Calculated properties

crystal & space group & system & method & mean atomic volume [Å3/atom] & observed \\
\hline
trigonal HfNb2Ti3N6 & No. 149 & - & DFT (r2SCAN) & 10.6 & - \\
zinc-blende ZnS & F-43m & +1% uniaxial strain along [001] & DFT (r2SCAN) & 19.6 & unstrained ZnS (F-43m): volume 20.51 Å³/atom (diffraction) \\
rhombohedral RbAsTe2 & No. 160 & - & PET-MAD-S 1.6+D3(BJ) (machine-learned potential) & 33.1 & - \\
rhombohedral ordered In0.75Al0.25P & No. 160 & - & DFT (LDA) & 23.6 & - \\
tetragonal VMnAl & No. 107 & - & DFT (r2SCAN) & 12.6 & - \\
orthorhombic In6PSb5 & No. 21 & - & PBE0 & 33.2 & - \\
orthorhombic Co2N & No. 58 & - & hybrid DFT (HSE06) & 8.7 & volume 9.52 Å³/atom (diffraction) \\
CaYGaSi & Amm2 & - & optB86b-vdW & 23.2 & - \\